formula, symmetry, theory, remark, calculated band gap E_g [eV], measured
CsBiHg2S4, "I222, no. 23", hybrid DFT (HSE06), -, 2.07, -
Eu2MnH6, "Fm-3m, no. 225", hybrid DFT (HSE06), -, 1.96, -
half-Heusler ScAuPb, -, hybrid DFT (HSE06), -, 0.20, -
MgCd2I6, "C2/m, no. 12", hybrid DFT (HSE06), -, 3.14, -
MgAgGa14, "P4/mmm, no. 123", DFT (r2SCAN), -, 0.00, -
Cs2Pu3O6, "C2/m, no. 12", r2SCAN+U, -, 0.40, -
C2H6Cl4STe, "P21/c, no. 14", r2SCAN+rVV10, -, 2.66, -
Pu2TcH6, "Fm-3m, no. 225", hybrid DFT (HSE06), -, 0.00, -
Cr3Fe2Si2, "R3m, no. 160", hybrid DFT (HSE06), -, 0.00, -
KVNiAs2, "I-4m2, no. 119", DFT (r2SCAN), -, 0.16, -
K2Cr2SnS6, "C2/m, no. 12", hybrid DFT (HSE06), -, 2.61, -
Ni3TeO6, P21/c, hybrid DFT (HSE06), -, 3.48, "Ni3TeO6 (R3): band gap = 2.6 eV (single crystal, optical transmittance)"
Na2Cd(SeO4)2·2H2O, "P21/c, no. 14", hybrid DFT (HSE06), -, 5.14, -
AlS, "R-3m, no. 166", hybrid DFT (HSE06), -, 2.12, -
Rb3Dy2TmTe6, "C2/m, no. 12", hybrid DFT (HSE06), 4f levels left out, 1.96, -
PaU2S6, "Immm, no. 71", DFT (r2SCAN), -, 0.00, -
Sr2CrSbO6, I4/m, r2SCAN+U, -, 2.18, -
Sr6TeSe3S2, "C2/m, no. 12", hybrid DFT (HSE06), -, 2.77, -
In2HfBr6, R-3, hybrid DFT (HSE06), -, 3.37, -
Sr2MgIn8, "P4/mmm, no. 123", DFT (r2SCAN), -, 0.00, -
Y2MnSn2, "C2/m, no. 12", DFT (r2SCAN), -, 0.00, -
Na2LiSb, "P63/mmc, no. 194", hybrid DFT (HSE06), -, 1.36, -
SrFeGe, "P4/nmm, no. 129", hybrid DFT (HSE06), -, 0.18, -
Se2F, "P1, no. 1", hybrid DFT (HSE06), -, 1.13, -
LaMg2CuAu4, "R-3m, no. 166", DFT (r2SCAN), -, 0.00, -
Ga2GeCl8, C2/m, hybrid DFT (HSE06), -, 4.58, -
BaSr2, "Pnma, no. 62", DFT (r2SCAN), -, 0.00, -
AgH2As3O9, P-1, hybrid DFT (HSE06), -, 2.75, -
Tl2PuCl6, C2/m, r2SCAN+rVV10, -, 1.13, -
K2Na2ThSe4, "C2/m, no. 12", hybrid DFT (HSE06), -, 3.00, -
LiEuGdSe3, "C2/m, no. 12", hybrid DFT (HSE06), -, 0.94, -
C18H14O3, P-1, hybrid DFT (HSE06), -, 1.84, -